ZnBe<sub>2</sub>Te<sub>3</sub> (Cmc2<sub>1</sub>, #36), temperature: 300 by r2SCAN → r2SCAN Boltzmann-transport lattice thermal conductivity κ<sub>l</sub> along the best-conducting direction at 300 K 19.43 W/(m·K), κ<sub>L</sub> (avg., isotopically pure, 300 K, r2SCAN-BTE) 19.44 W/(m·K), Γ<sub>4ph</sub>/Γ<sub>total</sub> of heat-carrying phonons at 300 K (r2SCAN, BTE) 6.9 %, Λ at κ<sub>cum</sub>/κ<sub>L</sub> = 0.5 (r2SCAN phonon BTE, 300 K) 203.1 nm, κ<sub>L</sub> along a at 300 K (BTE, r2SCAN) 16.86 W/(m·K), component of the lattice thermal conductivity tensor along b at 300 K (DFT-r2SCAN, BTE) 17.62 W/(m·K)
P<sub>4</sub>O<sub>6</sub>Se (P2<sub>1</sub>/c, #14) by r2SCAN+rVV10 → magnetization M 0.00 μ_B/atom
potassium cuprate(III) (Cmcm, #63), (100) facet by r2SCAN+U → γ<sub>surf</sub> 0.30 J m-2
CuNi<sub>6</sub>O<sub>12</sub>(110) surface (I-4m2, #119) by r2SCAN → electron work function 6.01 eV
TiTc<sub>2</sub>Ga (Fm-3m, #225) by PBEsol → calculated energy gap 0.00 eV
AcHO (P4/nmm) by r2SCAN → atomic volume 18.1 Å^3/atom
Ag<sub>2</sub>HgSiTe<sub>4</sub> (Pmn2<sub>1</sub>, #31) by phonons at Γ and the response to a field (r2SCAN) → static dielectric constant ε<sub>s</sub> (AMSET input) 15.5, effective polar-optical-phonon (POP) energy 9 meV
Ra2ZrTiO6 (Fm-3m), (110) surface by r2SCAN → γ<sub>surf</sub> 1.17 J m-2
NaTlO<sub>2</sub> (R-3m, #166) by HSE06 → calculated E<sub>g</sub> (direct) 1.95 eV
MnGeO<sub>4</sub>(110) surface (Pmmm, #47) by r2SCAN → γ<sub>surf</sub> 1.32 J m-2
Sn<sub>2</sub>WS<sub>2</sub> (P-6m2, #187) by vdW-DF-cx → magnetization M 0.00 μ_B/atom
rock-salt tantalum carbide (Fm-3m, #225) by HSE06, intrinsic part, bands filled at 300 K → spin Hall conductivity σ<sub>SH</sub> from the HSE06 hybrid functional -246 ħ/e S/cm, HSE06 spin Hall conductivity with spin polarization parallel to the spin current 0 ħ/e S/cm
ilmenite-type NiMnO3 (R-3) by r2SCAN+U → calculated E<sub>g</sub> (direct) 2.43 eV [experimental value: NiMnO3 (rhombohedral, R-3): band gap 2.2 eV (nanostructure, UV-visible absorption)]
Na<sub>4</sub>AgAu(211) surface (I422, #97) by r2SCAN → γ<sub>surf</sub> 0.40 J m-2
Sr<sub>3</sub>SnI<sub>2</sub> (Fddd, #70) by r2SCAN+rVV10 → atomic volume 40.3 Å^3/atom
BaAg<sub>2</sub>(0001) surface (P6/mmm, #191) by r2SCAN → γ<sub>surf</sub> 0.69 J m-2
LiLuMg<sub>18</sub>Se<sub>16</sub>S<sub>4</sub> (P3m1, #156), gap: G0W0, wavelength: 589, thickness: 500 by an independent-particle absorption spectrum (r2SCAN, shifted to G0W0's gap) → calculated absorption onset offset E<sub>onset</sub> − E<sub>g</sub> 3.06 eV, n at 589 nm 2.35, birefringence Δn at 589 nm 0.015
GdAlNb<sub>2</sub>O<sub>6</sub> (C2, #5) by r2SCAN → K<sub>0</sub> 164 GPa
Cs<sub>4</sub>TlInSb<sub>4</sub> (Pnma, #62) by r2SCAN+rVV10 → formation energy -0.53 eV atom⁻¹
MgBeSe<sub>2</sub> (P-4m2, #115), temperature: 300, grain: 20 by r2SCAN+rVV10 → κ<sub>L</sub>,c(300 K) from DFT (r2SCAN) + phonon BTE 20.52 W/(m·K)
K<sub>2</sub>Zn<sub>3</sub>Sn<sub>2</sub>Sb<sub>6</sub> (I-4, #82) by r2SCAN → κ<sub>L</sub> along a at 300 K (BTE, r2SCAN) 0.79 W/(m·K), component of the lattice thermal conductivity tensor along b at 300 K (DFT-r2SCAN, BTE) 0.79 W/(m·K), κ<sub>L</sub>,c(300 K) from DFT (r2SCAN) + phonon BTE 0.65 W/(m·K), Λ at κ<sub>cum</sub>/κ<sub>L</sub> = 0.5 (r2SCAN phonon BTE, 300 K) 45.8 nm, κ<sub>L</sub> (avg., isotopically pure, 300 K, r2SCAN-BTE) 0.74 W/(m·K), Γ<sub>4ph</sub>/Γ<sub>total</sub> of heat-carrying phonons at 300 K (r2SCAN, BTE) 10.2 %
KHf2SbS6 (C2/m), temperature: 600, bands: hse06, carriers: electrons, doping: 21 by AMSET (r2SCAN's bands fitted to HSE06's, with spin-orbit coupling) → Seebeck coefficient at 600 K and an electron concentration of 10²¹ cm⁻³ (AMSET) -175 uV/K, n-type PF_max at 600 K calculated with AMSET 24.1 μW/(cm K²), peak n-type thermoelectric power factor S²σ at 600 K along the most favorable axis, from AMSET 36.7 μW/(cm K²), best-to-worst-axis S²σ ratio at 600 K from AMSET, at the electron concentration that maximizes the best-axis S²σ 15.1, maximum n-type thermoelectric figure of merit at 600 K for an assumed κ<sub>L</sub> 0.84
Sc<sub>3</sub>SeS<sub>2</sub> (P-3m1, #164), spin-orbit: if heavy by r2SCAN with the coupling to phonons → Sommerfeld coefficient γ (r2SCAN, SOC-corrected where applicable) 13.21 mJ/(mol K²)
La<sub>2</sub>MnTiO<sub>6</sub> (P2<sub>1</sub>/c, #14) by r2SCAN+U → thermal-conductivity-weighted median phonon mean free path Λ<sub>50</sub> at 300 K (Boltzmann transport, r2SCAN with Hubbard U) 43.0 nm, Γ<sub>4ph</sub>/Γ<sub>total</sub> of heat-carrying phonons at 300 K (r2SCAN+U, BTE) 5.7 %, phonon thermal conductivity over coefficient of linear thermal expansion (κ<sub>ph</sub>/α) at 300 K from r2SCAN+U 0.41 MW/m
NaVCl<sub>6</sub>(111) surface (C2/c, #15) by r2SCAN+rVV10 (remark: perhaps lowered by a distortion) → γ<sub>surf</sub> 0.18 J m-2
pyrochlore lutetium titanate by r2SCAN → magnetization M 0.00 μ_B/atom
Pd<sub>3</sub>GeO<sub>8</sub> (R-3m, #166), temperature: 300 by Boltzmann equation in PET-MAD, on a structure that the potential relaxed and DFT didn't → mean phonon thermal conductivity κ<sub>ph</sub> at 300 K from the Peierls-Boltzmann equation with a learned interatomic potential 45.28 W/(m·K), MLIP-BTE lattice thermal conductivity κ<sub>L</sub> in the best-conducting direction at 300 K 52.46 W/(m·K), lowest principal lattice thermal conductivity (LTC) at 300 K from a phonon BTE calculation with a machine learning potential (MLP) 41.69 W/(m·K), ratio of largest to smallest principal lattice thermal conductivity at 300 K from the phonon Boltzmann equation with a machine-learnt potential 1.26, MLIP-BTE average κ<sub>lat</sub> at 300 K with no isotope scattering 48.49 W/(m·K), average phonon linewidth-to-frequency ratio at 300 K from the Boltzmann transport equation with a machine-learned interatomic potential 0.40 %
La<sub>4</sub>Mg<sub>2</sub>P<sub>3</sub>S<sub>2</sub> (P-3m1, #164) by r2SCAN+rVV10 → photon-energy span of the optically clear window above the lowest-lying plasmon mode 0.00 eV, spectral bandwidth of optical hyperbolicity 0.12 eV, chroma C* 13, CIELAB lightness 50, red–green coordinate a* -7, colour coordinate b* -11
Mg<sub>2</sub>InSbTe<sub>2</sub> (P3m1, #156), carriers: holes by HSE06 (remark: or more) → maximum effective mass of holes over all directions with the HSE06 hybrid functional 50 m₀
Ba<sub>3</sub>Ga<sub>2</sub>Ge<sub>4</sub> (Cmcm, #63) by r2SCAN → atomic volume 27.8 Å^3/atom
Ra<sub>4</sub>SnBi (I4mm, #107) by r2SCAN → magnetization M 0.07 μ_B/atom
Ta<sub>3</sub>VC<sub>4</sub> (Cmmm, #65) by r2SCAN → atomic volume 10.7 Å^3/atom